First-principles data

cubic Nb3Sb (Pm-3n, No. 223) by MS2 -> volume 18.2 Å³/atom [observed: volume 18.19 Å³/atom (diffraction)]
hexagonal KAc3Te4 (P63/mmc, No. 194) by r2SCAN+rVV10 -> volume 39.0 Å³/atom
CuS (R-3m) by r2SCAN -> volume 17.5 Å³/atom [observed: CuS (P63/mmc): volume 17.01 Å³/atom (diffraction)]
hexagonal TiNb10VB24 (P-6m2, No. 187) by r2SCAN -> volume 9.1 Å³/atom
double perovskite Ca2MgWO6 by r2SCAN -> volume 11.5 Å³/atom [observed: volume 11.60 Å³/atom (293 K, diffraction)]
triclinic Ag4CuCd7In4Se15At (P1, No. 1) by HSEsol -> volume 27.6 Å³/atom
Cd3BeS8 (R3) by r2SCAN -> volume 20.3 Å³/atom
SrSn3Nb8O24 (C2) by r2SCAN -> volume 13.0 Å³/atom